compound; symmetry; system; method; result; observed
KReO4; I41/amd; -; DD-r2SCANH with spin-orbit coupling; excess of the least direct gap over the band gap by DD-r2SCANH 0.00 eV; -
VSb; Cmcm; -; DFT (r2SCAN); "shear modulus 46 GPa; Young's modulus 118 GPa"; -
Br1 N1 U1; P63/mmc, no. 194; -; r2SCAN+rVV10; volume 20.2 Å³ per atom; Br1 N1 U1 (P4/nmm): volume 20.61 Å³/atom (diffraction)
La2CrReN6; Fm-3m; no spin; DFT (r2SCAN); "shear modulus 113 GPa; Young's modulus 294 GPa"; -
Br3 V1; P63/mcm, no. 193; -; r2SCAN+U+rVV10; "largest atomic moment 1.80 μB; magnetisation 0.00 T; lead of parallel spins over the best other order -20 meV per magnetic atom"; -
Au1 Na2 Sb1; Cmcm, no. 63; -; DFT (r2SCAN); energy of formation -0.55 eV per atom; -
Fe3 O6 Ti1; R3, no. 146; -; r2SCAN+rVV10; energy of formation -2.16 eV per atom; -
Ni1 P1 Ta1; Pnma, no. 62; -; DFT (r2SCAN); "density 11.76 g/cm³; energy above competing phases -4 meV/atom; cohesive energy 6.14 eV/atom; states at Fermi level 0.13 per eV per atom"; -